First-principles data

Formula  Symmetry  System  Functional  Remark  Calculated VBM–CBM gap [eV]  measured
CuAlS2  P-4m2  at 9 GPa  DFT-LDA  -  1.65  CuAlS2 (I-42d) at ambient pressure: band gap = 3.45 eV
ordered W0.375Mo0.625  No. 99  -  DFT-LDA  -  0.00  -
Al1 Rh2 Zn1  No. 123  -  PBEsol+DMFT  -  0.00  -
Ag1 Au1 Pd2 Sn1  No. 156  -  HSE06 hybrid DFT  -  0.00  -
ordered MgS0.5Se0.5  No. 115  under biaxial strain of +1% in the (100) plane  PBEsol+D3  -  2.45  -
Mn1 Mo1 V2  No. 216  -  MS2  -  0.00  -
Al1 As3 P1 Sb3  No. 160  -  PBEsol+SOC  -  0.00  -
Bi1 Ir2 P2 Sb1  No. 4  -  HSE12  -  1.03  -
cubic perovskite CsHgF3  Pm-3m  -  GLLB-SC  -  2.60  -
Ir1 Na1 S2  No. 164  -  HSE12  -  2.62  -
M'-YTaO4  P2/c  +4.5% shear strain between [010] and [100]  TASK  -  5.30  YTaO4 (P2/c): optical gap = 5.1 eV (at an unstated temperature, from absorption and luminescence, on a powder)
C1 Nb1 Ti1  No. 109  -  GGA-PBEsol  -  0.00  -
Au1 Ti1 Zn2  No. 225  -  HSEsol+SOC  -  0.00  -
Ge1 Ti1 Zn1  No. 187  -  r2SCAN meta-GGA  -  0.00  -
α-Bi2Te3  -  +3% uniaxial deformation along [11-20], cell otherwise fixed  RS-DDH  -  0.57  unstrained Bi2Te3 (R-3m): band gap = 0.14 eV (300 K, optical absorption)
Mn4 Nb1 Ti1  No. 216  using the HfTiMn4 cell parameters  mBEEF  doubtful  0.00  -